DFT results

Within HSE06, La3Ti3Al2C2 (lanthanum titanium aluminum carbide) (Fmmm) is found to have a transverse speed of sound in a polycrystal of 3.273 km/s and an elastic Debye temperature of 393.5 K. Within LDA, intermetallic Mg2YPd3 (P4/mmm) is found to have a computed band gap of 0.00 eV. CaBi2O4 (calcium bismuth oxide) (R-3m) was studied in r2SCAN+rVV10, where its mean electron mass equals 1.19 m_e. CdAs2 (cadmium arsenide) (I4_122) (under biaxial strain of -3% in the (110) plane) was studied in optPBE-vdW, where its energy relative to the unstrained cell equals 14.64 meV/atom and its mean in-plane stress, positive in tension equals -2.980 GPa. TiOsP (titanium osmium phosphide) (P-62m) was studied in r2SCAN, where its volume equals 13.8 Å³/atom. Within HSE06, ordered Ag2Sn0.5Ge0.5 (P1) is found to have a computed band gap of 0.00 eV. TaMo3C2N2 (P3m1) was studied in PBEsol, where its volume equals 10.3 Å³/atom. Measurements on AuCu3 (Pm-3m) find a volume of 13.08 Å³/atom (diffraction). Within PBEsol, AuCu3 (R-3m) is found to have a volume of 12.8 Å³/atom. α-TiAu (shear strain of +1.12% between the [110] and [001] directions) was studied in r2SCAN (remark: without LO-TO splitting), where its top optical phonon equals 288 cm-1. Within PBEsol+D3(BJ)-ATM, KTaF6 (potassium tantalum fluoride) (Fm-3m) is found to have a bulk modulus of 18 GPa. KLiZnS2 (I-4m2) was studied in PET-OMat-S (machine-learned potential), where its volume equals 21.1 Å³/atom. InGa3Al2As6 (indium gallium aluminum arsenide) (P3m1) was studied in PET-OMat-S (machine-learned potential), where its volume equals 24.6 Å³/atom. Experiment gives WS2 (P63/mmc) a smallest direct gap of 1.97 eV (roughly, as the A exciton's energy, at an unstated temperature, by spectroscopic ellipsometry, on exfoliated multilayer flakes). Within MN12-SX, tungstenite (WS2) (P6_3/mmc) (shear strain of +4.5% between the [0001] and [1-100] directions) is found to have a computed smallest direct gap of 2.382 eV. Within HSE06, SnGe8Pb3 (Pmm2) is found to have a volume of 28.2 Å³/atom. hexagonal MnCoGe (P6_3/mmc) (ε_[11-20] = +1.5%, uniaxial) was studied in r2SCAN, where its lowest optical phonon at the zone centre (negative if imaginary) equals -72.58 cm⁻¹. Within r2SCAN, Rb2TeBrCl5 (Cm) is found to have a density of 3.251 g/cm³, a mean distance to the nearest neighbour of 2.781 Å, a lattice constant a of 10.35 Å, a lattice constant b of 10.52 Å, a lattice constant c of 7.345 Å and a β of the conventional cell of 134.7 °. Within PBEsol, SrLaPt2Ga2 (P-3m1) is found to have a volume of 22.8 Å³/atom. orthorhombic CuGeO3 (ε_[010] = -1%, uniaxial) was studied in TPSSh (remark: not the ground state), where its largest spin moment on one atom equals 0.701 μB. FrCsAt2 (P4/mmm) was studied in PBEsol, where its energy of formation equals -1.49 eV/atom. Within HISS+SOC, LaW2SiGeC (P4mm) is found to have a density of states within about 0.4 eV of the Fermi level of 0.255 states/eV per atom and an energy of mixing from LaW2Si2C and LaW2Ge2C in the P4/mmm structure of -8.425 meV/atom. GaB4As3PSb (P1) was studied in LDA (remark: doubtful: it includes the strain energy of another functional's geometry), where its energy of formation equals 0.01 eV/atom. RbKNaRhH6 (P3m1) was studied in HISS+SOC, where its computed band gap equals 4.99 eV. Within TM, intermetallic Ta2CrFe (Fm-3m) (under biaxial strain of +2% in the (001) plane) is found to have a density of states within about 0.2 eV of the Fermi level of 0.370 states/eV per atom, a mean Fermi velocity of 3.411 10⁵ m/s, an energy relative to the unstrained cell of 18.43 meV/atom and a mean in-plane stress, positive in tension of 10.08 GPa. Within evGW@r2SCAN, ScAuTe2 (scandium gold telluride) (R-3m) is found to have a computed band gap of 1.74 eV. Within PBEsol, intermetallic ZrWMo (I4mm) is found to have a density of states within about 0.2 eV of the Fermi level of 0.669 states/eV per atom, a mean Fermi velocity of 5.244 10⁵ m/s, a shear modulus (Hill average) of 90.67 GPa, a Young's modulus (Hill average) of 236.4 GPa, an elastic constant C11 of 389.7 GPa and an elastic constant C12 of 110.5 GPa. Experimentally, unstrained GaSe (ε, P-6m2) has a highest zone-centre phonon of 308.6 cm⁻¹ (298 K, A1' mode, Raman). Within r2SCAN+D3(BJ), delta-GaSe (P63mc) (-1% uniaxial strain along [11-20]) (remark: without LO-TO splitting) is found to have a top optical phonon of 312 cm-1. Within HSE06, ordered In0.25Al0.75P0.25As0.75 (Pmm2) (pressurized to 4 GPa) is found to have a computed band gap of 1.86 eV. Within BEEF-vdW, CsMnSe2 (cesium manganese selenide) (I-4m2) is found to have an energy of formation of -0.76 eV/atom. Mg3Ta2O8 (magnesium tantalum oxide) (R-3m) was studied in r2SCAN (remark: doubtful), where its hole mass (harmonic mean over directions) equals 2.450 m_e. Within PET-OMAD-S (machine-learned potential), W4Mo (Fmmm) (+1.6% uniaxial strain along [010]) is found to have a volume of 15.7 Å³/atom. ordered AgAlS0.5Te1.5 (C2) (pressurized to 1.5 GPa) was studied in PBEsol, where its lowest optical phonon at the zone centre (negative if imaginary) equals 22.89 cm⁻¹. K3PS4 (I-43m) was studied in PBEsol, where its static permittivity equals 8.8.